Computed values

HfRaTe3 in No. 62, elements: metals by r²SCAN+rVV10 -> energy of the cheapest swap of two unlike atoms 3.20 eV
Ag35La in No. 187 by r2SCAN -> energy of formation 0.0 eV/atom
Zr3InN2 in No. 194, face: (0 0 1) by r2SCAN -> surface energy of the lowest termination of (001) 1.15 J/m², work function of the lowest termination of (001) 4.04 eV
Tl2BaCa6Sn2As2Se7 in P-3m1 by r²SCAN+rVV10 -> bulk modulus 38 GPa
Sn5PbPt3 in No. 44 by PBEsol -> density 11.19 g/cm³, energy above competing phases 35 meV/atom, states at Fermi level 0.36 per eV per atom
nickel aluminum oxide (NiAl2O4) in No. 91, neutral O monovacancy, O-rich conditions by r²SCAN+U -> defect formation energy 6.3 eV
LaY2O4HSe in No. 166 by r²SCAN+rVV10 -> net moment 0.0 μB/atom
CoHo3I3 in No. 11 by r2SCAN -> bulk modulus 21 GPa
LaWCoNiSi2 in P3m1 by PBEsol -> computed band gap 0.0 eV
VAg2CsSe4 in No. 40 by r²SCAN+rVV10 -> density 5.11 g/cm³, energy above competing phases 3 meV/atom, cohesive energy 3.58 eV/atom
Mo2CrGd2O12 in No. 32 by r2SCAN -> bulk modulus 49 GPa
Cu6MnSb6SiF42 in R-3 by r2SCAN -> energy of formation -2.3 eV/atom
copper sulphate (CuSO4) in No. 62 by r²SCAN+U+rVV10 -> bulk modulus 80 GPa
Co3NbTa2Si3 in No. 62, (110) surface, without spin polarization by r2SCAN -> work function 4.5 eV
skippenite (Bi2TeSe2) in No. 166 by r²SCAN+D4 -> volume 31 Å³/atom; vs observed: volume 29.43 Å³/atom (diffraction)
CdSc7In8Te16 in C2/m by r²SCAN+rVV10 -> energy of formation -0.9 eV/atom